Calculations on Rb3BiBr6 (space group P42/m) with r2SCAN+rVV10 yield a volume per atom of 35.4 Å3/atom.
Calculations on Y2SeI2 (space group P-3m1) (wavelength: 440, thickness: 10) with r2SCAN+rVV10 yield a C* value in CIELAB colour space of 12, a solar absorptivity of a planar surface of 55 %, a luminous transmittance in daylight (10 nm film) of 54 %, a spectral bandwidth of optical hyperbolicity of 1.09 eV and a reflectance difference between polarizations at 440 nm of 47 points.
With GGA-PBEsol, we obtain for ReCoB (space group Pnma) a formation enthalpy of -0.34 eV atom⁻¹.
Calculations on Sr3O2I2 (space group C2/m, no. 12) with r2SCAN+rVV10 yield an electron band mass of 0.59 m_e.
With r²SCAN, we obtain for V3Ca2CsO10 (space group P4/mmm, no. 123) a ρ_calc of 4.35 g/cm^3, an E_hull (compound itself excluded from the hull) of 118 meV atom⁻¹ and a cohesive energy Ec of 5.71 eV atom⁻¹.
Calculations on Be2CuRh (space group Fm-3m, no. 225) with r²SCAN yield a ρ_calc of 7.64 g/cm^3, an E_hull (compound itself excluded from the hull) of 20 meV atom⁻¹, a cohesive energy Ec of 4.67 eV atom⁻¹ and a density of states at the Fermi level of 0.30 per eV per atom.
Calculations on CrB-type YSi (space group Cmcm) with GGA-PBEsol yield a room-temperature resistivity of 22.8 μΩ cm. As measured, YSi (Cmcm) has a resistivity of 51 μΩ cm (293 K).
Calculations on ordered KI0.5Cl1.5 (space group R-3m, no. 166) (gap: HSE06, wavelength: 589, thickness: 500) with GGA-PBE yield a theoretical Kane energy at the minimum direct band gap of 0.00 eV.
With r²SCAN, we obtain for potassium tetrasilicate (K2Si4O9) (space group P2_12_12_1, no. 19) a theoretical E_gap of 4.91 eV.
Calculations on Hg3SnF6 (space group P21/c) with HSE yield a theoretical minimum direct band gap of 3.51 eV.
Calculations on diindium triselenide (In2Se3) (space group P-3m1, no. 164) with HSE06+D3 (remark: without LO-TO splitting) yield a highest-frequency Γ mode without LO–TO splitting of 219 cm⁻¹. In the lab, In2Se3 (3-layer polytype, R3m) shows a highest zone-centre phonon of 250 cm⁻¹ (295 K, micro-Raman).
With r2SCAN+rVV10, we obtain for Ca2Pt4Zn3Al3 (space group P6/mmm) a principal EFG component Vzz at Ca of 4.78 10²¹ V/m², an asymmetry parameter of the electric field gradient at the calcium site of 0.00, a highest ⁴³Ca NQR frequency of 1.01 MHz and a CQ(⁴³Ca) of 4.72 MHz.
With r²SCAN, we obtain for magnesium iron hexahydride (Mg2FeH6) (space group Fm-3m, no. 225) a ρ_calc of 2.85 g/cm^3, an E_hull (compound itself excluded from the hull) of -132 meV atom⁻¹ and a cohesive energy Ec of 2.78 eV atom⁻¹. Experiment gives it a density of 2.72 g/cm³.
Calculations on Mg2Ir3Ge (space group P63/mmc) with r²SCAN yield a volume per atom of 15.9 Å3/atom.
With r2SCAN with independent particles and G0W0's gap, at long wavelengths, we obtain for antimony(III) phosphate (SbPO4) (space group P2_1/m, no. 11) a zero-frequency birefringence at the independent-particle level of 0.094 and a long-wavelength refractive index (IPA) of 1.76.
Calculations on CdBrCl (space group Pnma, no. 62) with r2SCAN+D4 yield a formation enthalpy of -1.23 eV atom⁻¹.
With r²SCAN, we obtain for LiYPb (space group P-6m2) a magnetization M of 0.00 Bohr magnetons per atom.
Calculations on Pd6Pt9P2 (space group R-3) with r²SCAN yield a spectral bandwidth of optical hyperbolicity of 0.00 eV, a C* value in CIELAB colour space of 7, a lightness index L* of 83, an a* (redness/greenness) of 0.00, a yellowness (b*) of 7 and a minimum ħω_p over polarizations of 2.52 eV.
With r²SCAN, we obtain for Pb2K2Ge2O7 (space group R-3m, no. 166) a maximum phonon frequency ω_max at the Gamma point (no NAC) of 914 cm⁻¹.
Calculations on NiBe4Ge (space group F-43m) with r²SCAN yield a magnetization M of 0.00 Bohr magnetons per atom.
With r2SCAN+rVV10, we obtain for CuLuTe2 (space group P3m1, no. 156) a formation enthalpy of -0.96 eV atom⁻¹.
Calculations on InScRb2O4 (space group R-3m, no. 166) with r²SCAN yield a theoretical E_gap of 3.29 eV.
Calculations on sodium metazirconate (Na2ZrO3) (space group C2/c, no. 15) with r2SCAN+rVV10 yield an electron effective mass for density of states calculations of 2.36 m_e, an effective electron mass mn* in the direction of lowest mass of 1.08 m_e, a largest principal value of the conduction-band effective mass tensor of 2.32 m_e, a splitting between the lowest and next conduction bands at the conduction band minimum of 0.30 eV, a hole DOS mass of 11.93 m_e and a mh* along the lightest direction of 3.42 m_e.
Calculations on LiAuTe (space group F-43m) with r2SCAN+rVV10 yield a volume per atom of 22.7 Å3/atom.
With r²SCAN, we obtain for HoTl (space group Pm-3m) a volume per atom of 26.5 Å3/atom. Measurements on it find a volume of 26.05 Å³/atom (diffraction).
Calculations on potassium metaaluminate (KAlO2) (space group I-42d, no. 122) with r²SCAN yield a volume per atom of 14.4 Å3/atom. Measurements on KAlO2 (Pbca) find a volume of 14.35 Å³/atom (300 K, diffraction).
Calculations on Bi3Sr4Te (space group Pm-3m, no. 221) with r²SCAN yield a formation enthalpy of -1.04 eV atom⁻¹.
With r²SCAN, we obtain for fergusonite lanthanum orthoniobate (space group C2/c, no. 15) an incompressibility of 102 GPa. When it is measured, the bulk modulus is 111 GPa (high-pressure study to 3.3 GPa).
Calculations on Li5OsIrSi3 (space group R3m) with r²SCAN yield a ρ_calc of 5.98 g/cm^3 and a density of states at the Fermi level of 0.381 per eV per atom.
With r²SCAN, we obtain for B1 lithium fluoride a volumetric heat capacity at 298 K in the harmonic approximation (r2SCAN) of 4.17 MJ/(m³·K).
Calculations on Cs2WCl6 (space group I4/mmm) with r2SCAN+rVV10 yield a site magnetic moment (max.) of 1.17 μ_B and a volume magnetization μ0M of 0.00 T.
With PBEsol, for the best-conducting or the mean polarisation, we obtain for PdPb (space group Pm-3m) (wavelength: 633, thickness: 10) (remark: above a zero of ε1 at 2.65 eV that is too damped to count) a first plasmon energy Ep (best-conducting or mean polarisation) of 10.66 eV.